- FeNi4 (C2/m, no. 12): CHGNet 0.3.0 (machine-learned potential) atomic volume 10.8 A^3/atom
- MnFePd3Ni3 (Amm2, no. 38), +1.5% biaxial strain in the (001) plane: DFT-PBEsol density of states within about 0.2 eV of the Fermi energy 0.687 states/eV per atom, spin polarization near the Fermi level -46.31 %, highest spin magnetic moment among all atomic sites 3.537 μ_B, energy difference ΔE with respect to the unstrained lattice 3.833 meV/atom, average in-plane stress (σxx + σyy)/2 (tensile > 0) 3.450 GPa
- BC8 C: DFT-PBE atomic volume 5.6 A^3/atom; vs observed: C (Fd-3m): volume 5.67 Å³/atom (323 K, diffraction)
- Hf4PtSi3 (Pm): MACE-MPA-0 (machine-learned potential) E_f -0.89 eV atom⁻¹
- CaF2 (P4/mmm): DFT (r2SCAN) ρ 3.162 g/cm³, average nearest-neighbour interatomic distance 2.380 Å, length of lattice vector a 3.704 Å, unit-cell edge length c 2.988 Å, minimum distance from Ca to any other atom 2.380 Å; vs observed: CaF2 (CaF2 type, Fm-3m): density 3.18 g/cm³
- Na4TiP2O9 (Cmme, no. 67), +2% uniaxial strain along [001], other dimensions held: HSEsol computed minimum direct energy gap 4.538 eV
- Hf3Si4N7 (Immm, no. 71): PET-MAD-S 1.6 (machine-learned potential) lowest optical phonon frequency at Γ (imaginary shown as negative) -581.9 cm-1
- BaNbMnAs2 (I-4m2, no. 119): DFT-PBEsol magnetization M 0.39 μB/atom
- CSi7 (Amm2), +0.5% uniaxial strain along [010]: DFT-PBE density of states within about 0.2 eV of the Fermi energy 0.093 states/eV per atom
- Na5MnO5 (C2/c, no. 15), spins ferromagnetic: PBE+U magnetization M 0.18 μB/atom
- rock-salt LaSe (Fm-3m): DFT-PBEsol atomic volume 27.3 A^3/atom; vs observed: volume 27.65 Å³/atom (diffraction)
- NaI (Fm-3m), at 2 GPa: DFT (r2SCAN) m.p. 1293 K; vs observed: NaI (NaCl type, Fm-3m) at ambient pressure: melting point 933 K